Computed values

Q: What does PBEsol give for InGa2AlSe6 (R3) (-2% uniaxial strain along [0001])?
A: The strain energy per atom is 2.693 meV/atom and the applied uniaxial stress (σ > 0 for tension) is -1.880 GPa.

Q: What does PBE give for Cd1 Ge1 O5 Sr2 (Pmm2)?
A: The electronic DOS in a window of about ±0.2 eV centered on the Fermi energy is 0.143 states/eV per atom.

Task: estimate the LDA result for Al2 As1 Ga1 P2 (P3m1) (+3% equibiaxial strain in (10-10)).
Answer: me* 0.39 m₀

Task: estimate the RPBE result for Cd1 Co2 O3 (P3m1) (16 GPa).
Answer: calculated VBM–CBM gap 0.00 eV

Q: What does PBEsol give for Ge3 N8 Si3 (C2) (-1% equibiaxial strain in (010))?
A: The mean atomic volume is 10.3 Å³/atom.

Experimentally, unstrained Ba1 Bi2 Mn2 (ThCr2Si2-type, I4/mmm) has an ordered moment of 3.83 μB (single crystal, for Mn, 4 K, single-crystal neutron diffraction).
Task: estimate the PBEsol result for Ba1 Bi2 Mn2 (I4/mmm) (in the BaMn2Sb2 lattice).
Answer: electronic DOS in a window of about ±0.2 eV centered on the Fermi energy 0.875 states/eV per atom, spin polarization near the Fermi level -47.91 % and maximum atom-resolved spin moment 3.426 μB

When Ru1 S2 (Pa-3) is measured, the formation enthalpy is -47 kcal/mol, or -0.679 eV/atom (298 K).
Task: estimate the PBE result for Ru1 S2 (Pnnm) (remark: doubtful: it includes the strain energy of another functional's geometry).
Answer: formation enthalpy -0.53 eV per atom

When unstrained NiAl (Pm-3m) is measured, the volume is 11.96 Å³/atom (diffraction).
Q: What does PBEsol give for CsCl-type NiAl (-0.75% equibiaxial strain in (001))?
A: The mean atomic volume is 11.7 Å³/atom.

Task: estimate the PBE result for B1 C2 N1 (Pmm2) (-0.75% equibiaxial strain in (100)).
Answer: mean atomic volume 5.9 Å³/atom

Q: What does PBEsol give for B5N2Sb2As (C2)?
A: The formation enthalpy is 0.24 eV per atom.

In the lab, CdSO4 (Pmn21) shows a = 6.558, b = 4.698, c = 4.719 Å (diffraction, on the paper's own axes). In the lab, unstrained CdSO4 (Pmn21) shows a density of 4.691 g/cm³ (293 K).
Q: What does PBE give for alpha-CdSO4 (Pmn21) (+2% biaxial strain in the (100) plane)?
A: The length of lattice vector a is 6.491 angstrom, the unit-cell edge length b is 4.955 angstrom, the lattice constant c is 4.985 angstrom, the theoretical density is 4.319 g/cc, the average nearest-neighbour interatomic distance is 1.621 angstrom and the smallest first-neighbour distance of sulfur is 1.475 angstrom.

Q: What does EAM (force field) give for Co2 Fe3 Ni1 (P4/mmm)?
A: The Voigt–Reuss–Hill shear modulus is 58.99 GPa, the Young's modulus (Voigt–Reuss–Hill average) is 158.2 GPa, the second-order elastic constant C11 is 191.3 GPa, the second-order elastic constant C12 is 153.5 GPa, the second-order elastic constant C13 is 153.7 GPa and the second-order elastic constant C33 is 191.7 GPa.

Experiment gives unstrained PbTiO3 (tetragonal, P4mm) a density of 7.94 g/cm³ (calculated from crystal structure). Experiment gives unstrained PbTiO3 (I4/m) a = 12.385, c = 3.82 Å (293 K, diffraction).
Task: estimate the PBE result for pre-perovskite PbTiO3 (I4/m) (+1% uniaxial strain along [110]).
Answer: lattice constant c 3.790 angstrom, theoretical density 6.546 g/cc, average nearest-neighbour interatomic distance 1.931 angstrom, smallest first-neighbour distance of lead 2.259 angstrom, maximum first-shell Pb–neighbour separation r_max 2.620 angstrom and mean strain normal to the load axis -0.147 %

Task: estimate the LDA result for 1T-TiSe2 (P-3m1) (+1.5% equibiaxial strain in (0001)).
Answer: electronic DOS in a window of about ±0.2 eV centered on the Fermi energy 0.321 states/eV per atom, avg. Fermi velocity vF 3.907 10⁵ m/s, strain energy per atom 3.915 meV/atom and mean in-plane stress σ∥ (positive = tensile) 2.129 GPa

Q: What does PBE give for Al1 Fe8 Zr3 (R3m)?
A: The net magnetization is 1.03 μB/atom.

Task: estimate the r2SCAN result for Ni4 P4 Sr1 Zr1 (C2/m) (-0.5% equibiaxial strain in (100)).
Answer: electronic DOS in a window of about ±0.2 eV centered on the Fermi energy 0.305 states/eV per atom

Task: estimate the LDA result for Br3 Cd2 Cs2 I3 (R-3m).
Answer: calculated VBM–CBM gap 0.00 eV

Task: estimate the r²SCAN+rVV10 result for an isolated sheet of In6 S5 Te1 (uniaxial ε = +0.75% along the shortest lattice translation) (remark: doubtful).
Answer: conduction band minimum below the vacuum level 4.24 eV

Q: What does r2SCAN give for Ca2 Cr1 F6 O1 (Cc)?
A: The net magnetization is 0.20 μB/atom.

Task: estimate the PBE result for HoFe4Al8 (I4/mmm) (remark: 4f levels left out).
Answer: calculated gap between occupied and unoccupied bands at the sampled k-points (may overestimate the band gap, reported as 0 below 0.1 eV) 0.00 eV

Task: estimate the HSEsol result for Cd4Hg2SeS5 (P3m1) (+4.5% biaxial strain in the (11-20) plane) (remark: doubtful: the step to a band edge, which was taken from another method's bands, may not hold here).
Answer: calculated lowest direct band-gap energy E_dir 0.581 eV

Task: estimate the PBEsol result for Bi1 Cu1 S2 (P3m1) (remark: doubtful).
Answer: avg. Fermi velocity vF 3.911 10⁵ m/s

Task: estimate the SevenNet-0+D3(BJ) (machine-learned potential) result for Ga1 In1 S1 Se1 (P-6m2) (-3% uniaxial strain parallel to [0001]).
Answer: strain energy per atom 2.599 meV/atom and applied uniaxial stress (σ > 0 for tension) -1.159 GPa

Q: What does PBEsol give for Cl2 Mn1 (C2/m)?
A: The maximum atom-resolved spin moment is 4.444 μB.

Q: What does PBEsol give for Hg2 Mg5 S6 Te1 (R3m)?
A: The mean atomic volume is 24.7 Å³/atom.

Q: What does RPBE give for Si1 Ti1 W1 (P-62m)?
A: The formation enthalpy is -0.46 eV per atom.

Task: estimate the RPBE result for Fe1 Ti1 (Pm-3m).
Answer: electronic DOS in a window of about ±0.2 eV centered on the Fermi energy 0.267 states/eV per atom and avg. Fermi velocity vF 4.943 10⁵ m/s

Q: What does PBE give for Al1 Ga1 In2 P4 (P3m1) (in the In2GaAlAs4 lattice)?
A: The second-order elastic constant C33 is 97.35 GPa and the second-order elastic constant C44 is 29.33 GPa.

Q: What does Stillinger-Weber (force field) give for wurtzite CdS (-1.6% uniaxial strain parallel to [11-20])?
A: The strain energy per atom is 2.130 meV/atom and the applied uniaxial stress (σ > 0 for tension) is -1.728 GPa.

Q: What does PBEsol give for CsLaO2 (P63/mmc)?
A: The formation enthalpy is -2.67 eV per atom.

Q: What does r²SCAN+rVV10 give for C1 Si2 Sn1 (Pmm2) (12 GPa)?
A: The electronic DOS in a window of about ±0.2 eV centered on the Fermi energy is 0.222 states/eV per atom and the avg. Fermi velocity vF is 9.179 10⁵ m/s.

Q: What does r2SCAN give for O4 Sc1 Ta1 (Cmmm) (in the AlTaO4 lattice)?
A: The calculated VBM–CBM gap is 3.27 eV.